First-principles data

tetragonal Te1 Ti3 (space group I-4, tetragonal)
functional: r2SCAN
bulk modulus: 117 GPa

hexagonal Ni1 Sm1 Zn1 (space group P-62m, hexagonal)
functional: PBE
bulk modulus: 82 GPa

orthorhombic Cd1 In1 Ir1 S4 (space group Imma, orthorhombic)
functional: r2SCAN
bulk modulus: 89 GPa

KAgO2 (space group Pmmm)
functional: r2SCAN
bulk modulus: 54 GPa

orthorhombic Pt3 Ta1 (space group Pmmn, orthorhombic)
functional: PBE
bulk modulus: 261 GPa

CaMnSi (space group P4/nmm)
functional: r2SCAN
bulk modulus: 58 GPa

cubic Al1 F3 (space group P4₁32, cubic)
functional: r2SCAN
bulk modulus: 118 GPa
measured: Al1 F3 (R-3c): bulk modulus = 53.06 GPa (powder, 295 K, diamond-anvil X-ray diffraction)

monoclinic Bi1 Os1 S1 (space group P2₁/c, monoclinic)
functional: r²SCAN+rVV10
bulk modulus: 147 GPa

CrB2 (space group R-3m)
functional: r2SCAN
bulk modulus: 285 GPa
measured: CrB2 (P6/mmm): bulk modulus = 240.2 GPa (single crystal, 300 K, rectangular parallelepiped resonance)

LiZnI3 (space group C2221)
functional: r²SCAN+rVV10
bulk modulus: 14 GPa

D019 MoIr₃
functional: r2SCAN
bulk modulus: 366 GPa

Sc2OTe2 (space group I4/mmm)
functional: r²SCAN+rVV10
bulk modulus: 35 GPa